Crystal; Symmetry; System; Method; Calculated band gap [eV]; expt.
Li5PS; P4/mmm; +1.6% uniaxial strain along [001]; hybrid DFT (HSE06); 2.02; -
MgO3Si; R32, rhombohedral; at 4 GPa; hybrid DFT (HSE06); 7.41; MgO3Si (enstatite, Pbca) at ambient pressure: band gap = 8.8 eV (300 K, normal-incidence specular reflectance)
W3ZrTi2N6; P4/mmm; on the lattice of Hf3ZrTi2N6; DFT (PBEsol); 0.00; -
2H-Se2W; -; +4.5% biaxial strain in the (0001) plane, other dimensions held; GW (G0W0 from HSE06); 1.02; unstrained Se2W (2H, P63/mmc): band gap = 1.2 eV (bulk, indirect)
CsCaP; P4/nmm; -; SCAN0; 3.18; -
AlHKSb; R3m, rhombohedral; -1% biaxial strain in the (0001) plane; M06-2X; 4.00; -
Br2CsFHRb3; Pm, monoclinic; -; hybrid DFT (HSE06); 4.68; -
SSe4Zn5; R3m, rhombohedral; +2.4% biaxial strain in the (11-20) plane; DD-RSH-CAM; 2.59; ZnS0.2Se0.8 (P63mc): band gap = 2.84 eV (nanostructure, UV-vis absorption edge)
CdOSrTe; P6_3mc, hexagonal; on the lattice of SrZnOTe; DFT (r2SCAN); 1.93; -
CdH5Rb3; I4/mcm, tetragonal; +0.8% biaxial strain in the (001) plane; DFT (LDA); 2.82; -
Ge5Mg; P-62m, hexagonal; -; DFT (PBEsol); 0.00; -
K4SeTe; P4/mmm, tetragonal; -; mTASK; 5.90; -
CNb2Si2Sr; P4/mmm, tetragonal; -; hybrid DFT (HSE06); 0.00; -
AlHS; P1, triclinic; -; HSE06+D3(BJ); 2.76; -
Hf3Co; P4/mmm; -; hybrid DFT (HSE06); 0.00; -
rock-salt MgSe; -; +4.5% biaxial strain in the (110) plane; DFT (PBEsol); 1.35; unstrained MgSe (zinc blende, F-43m): band gap = 4.05 eV (300 K)